First-principles data

Calculations on Pb₄SnSe₅ (R-3m) (uniaxially strained by -1.2% along [1-100]) with r2SCAN meta-GGA yield a cell length a of 4.311 Å, a unit-cell parameter c of 53.52 Å, a density of 7.709 g/cm³, an average nearest-neighbour interatomic distance of 3.056 Å, a minimum first-shell distance around Sn of 3.014 Å and a d_max from Sn to its first coordination shell of 3.026 Å.
Calculations on Rh₂CuSe₄ (Fd-3m) with r2SCAN meta-GGA yield a cell length a of 10.31 Å, a density of 7.099 g/cm³, an average nearest-neighbour interatomic distance of 2.420 Å, a minimum first-shell distance around Rh of 2.487 Å and a d_max from Rh to its first coordination shell of 2.487 Å. In experiments on Rh2CuSe4 (Fd-3m), a = 10.264 Å (cubic spinel, 300 K, powder XRD).
With r2SCAN meta-GGA, we obtain for Ti₂WVC₄ (R-3m) a cell length a of 3.027 Å, a unit-cell parameter c of 29.88 Å, a density of 7.951 g/cm³ and an average nearest-neighbour interatomic distance of 2.138 Å.
With DFT (PBEsol), we obtain for triiron boride (I-42m) a cell length a of 8.429 Å, a unit-cell parameter c of 4.144 Å, a density of 8.046 g/cm³ and an average nearest-neighbour interatomic distance of 2.110 Å. Measurements on Fe3B (phase not stated) find a density of 7.383 g/cm³ (X-ray).